r2SCAN meta-GGA run on B13P2 (R-3m, #166) finished: volume = 9.0 Å³/atom
DFT (PBEsol) run on Nb6Al2C (I4/mmm, #139) finished: volume = 16.1 Å³/atom
DSH run on Pb2CdZnSe4 (Pm) finished: theoretical band gap = 2.27 eV
HSEsol run on NbCoCu4 (F-43m, #216), +3% biaxial strain in the (001) plane finished: energy relative to the unstrained cell = 21.18 meV/atom, mean in-plane stress, positive in tension = 8.971 GPa
DFT-LDA run on CBr2Se4 (Pna21), +1.5% uniaxial strain along [010], other dimensions held finished: theoretical smallest direct gap = 1.534 eV
DFT-LDA run on Mn2AlGa (P4/mmm), on the lattice of Mn2CuGa finished: theoretical band gap = 0.00 eV
mBJ run on wolframite-type ferric niobate, +2% biaxial strain in the (001) plane, other dimensions held finished: largest spin moment on one atom = 4.163 μB
rev-vdW-DF2 run on Ga3Se2S (P3m1), +1.5% biaxial strain in the (0001) plane finished: volume = 24.3 Å³/atom
DFT (PBEsol) run on SrPdIn (P-62m, #189) finished: lowest optical phonon at the zone centre (negative if imaginary) = 62.90 cm⁻¹
r2SCAN meta-GGA run on Sc2Ti2O7 (Fd-3m, #227) finished: formation energy = -3.53 eV/atom
GW (G0W0 from r2SCAN) run on BT2 (BaTi2O5) (Pnma, #62), -0.75% biaxial strain in the (100) plane finished: theoretical band gap = 4.86 eV; vs experiment: unstrained BaTi2O5 (C2): band gap = 3.4 eV (single crystal, optical absorption edge)
DFT (PBEsol) run on Rh5Ni3 (Cmmm, #65), on the lattice of Cu5Ni3 finished: net magnetic moment = 0.14 μB/atom
PET-OMat-S (machine-learned potential) run on KLaO2 (P63/mmc, #194), at 10 GPa finished: shear modulus (Hill average) = 43.95 GPa, Young's modulus (Hill average) = 115.3 GPa, elastic constant C11 = 193.9 GPa, elastic constant C12 = 85.43 GPa, elastic constant C13 = 61.48 GPa, elastic constant C33 = 136.2 GPa
GFN1-xTB (tight binding) run on Pb3SnSe3Te (Amm2), -1% biaxial strain in the (001) plane finished: volume = 25.6 Å³/atom
G0W0+BSE run on Mg2Hf2SnO8 (C2/m, #12) finished: refractive index at 589 nm with excitons = 1.956
r2SCAN meta-GGA run on Mg2Sc3MnS8 (R-3m, #166), at 3 GPa finished: theoretical band gap = 0.00 eV